Computed values

AM05 predicts that HfSnS₄ (space group I4̄) has an effective mass of electrons of 0.61 m_0. GGA-PBEsol predicts that ScGaAlN₃ (space group P3m1) has a volume per atom of 10 A^3/atom. HSE06@PBE gives HfPtSi (space group F4̄3m) a calculated lowest direct band-gap energy E_dir of 2.727 eV. In the lab, Au2S (Pn-3m) shows a bulk modulus of 18.6 GPa (cubic cuprite-type, powder, 300 K, diamond-anvil cell synchrotron XRD). GGA-PBEsol predicts that gold(I) sulfide (Au₂S) (space group Pn3̄m) has a K0 of 82 GPa.